(011)-oriented BaKPS4 surface in Pnma, No. 62; r2SCAN; IP 4.92 eV
Ca3P2 in P-3m1, No. 164; HSE06; computed bandgap energy 2.06 eV
Ga2Ag2TeS3 in C2, No. 5; HSE06; computed direct band gap 1.97 eV
MgK6Te4 in P63mc, No. 186; diffusion Monte Carlo on cohesion (with LDA's fixed nodes, against r2SCAN+rVV10); change in cohesive energy on going from DFT to diffusion QMC -0.04 eV per atom
TaCuAg2Te4 in P-42m, No. 111; HSE06; computed direct band gap 2.23 eV; computed SOC-corrected band gap 1.66 eV
FeNdSi3 in I4mm, No. 107; r2SCAN+rVV10; volume per atom 16.3 Å³ per atom
CdHg2Te2S in Cmc21, No. 36; r2SCAN+rVV10; net magnetic moment μ 0.00 μ_B/atom
Li2MgH4 in Cmmm, (110) surface; r2SCAN; E_surf 0.23 J/m²
Al3CuAs2Se2 in P-4m2, No. 115; r2SCAN; calculated density 4.22 g/cm3; ΔE vs. competing phases 10 meV atom⁻¹; cohesive energy of the solid 3.86 eV per atom
(322)-oriented Zn2Cd3TeSe4 surface in P1, No. 1; r2SCAN+rVV10; E_surf 0.47 J/m²
HfK2F6 in Fm-3m, No. 225; r2SCAN; volume per atom 17.1 Å³ per atom
2H-CrCuO2; HSE06; computed direct band gap 3.49 eV; vs expt.: CrCuO2 (R-3m): smallest direct gap = 3.24 eV (powder, 295 K, diffuse reflectance)
LiSbTeO6 in R3; diffusion Monte Carlo on cohesion (with LDA's fixed nodes, against r2SCAN); change in cohesive energy on going from DFT to diffusion QMC -0.13 eV per atom
θ-TaN in P-6m2; r2SCAN; calculated density 15.03 g/cm3; ΔE vs. competing phases 22 meV atom⁻¹; cohesive energy of the solid 7.71 eV per atom; N(EF) 0.03 per eV per atom; vs expt.: TaN (hexagonal): density = 14.36 g/cm³ (X-ray density); TaN (hexagonal, P-62m): cohesive energy = 7.8 eV per atom (atomization enthalpy at 298 K, thermochemical cycle)
PtTe5 in P2/m, No. 10; r2SCAN; heat of formation -0.17 eV per atom
V3Mn2O8 in P63mc, No. 186; r2SCAN; maximum altermagnetic spin splitting 0.03 eV; average altermagnetic spin splitting 0.002 eV; stabilization energy of the best altermagnetic state over the best non-altermagnetic state 23.2 meV per magnetic atom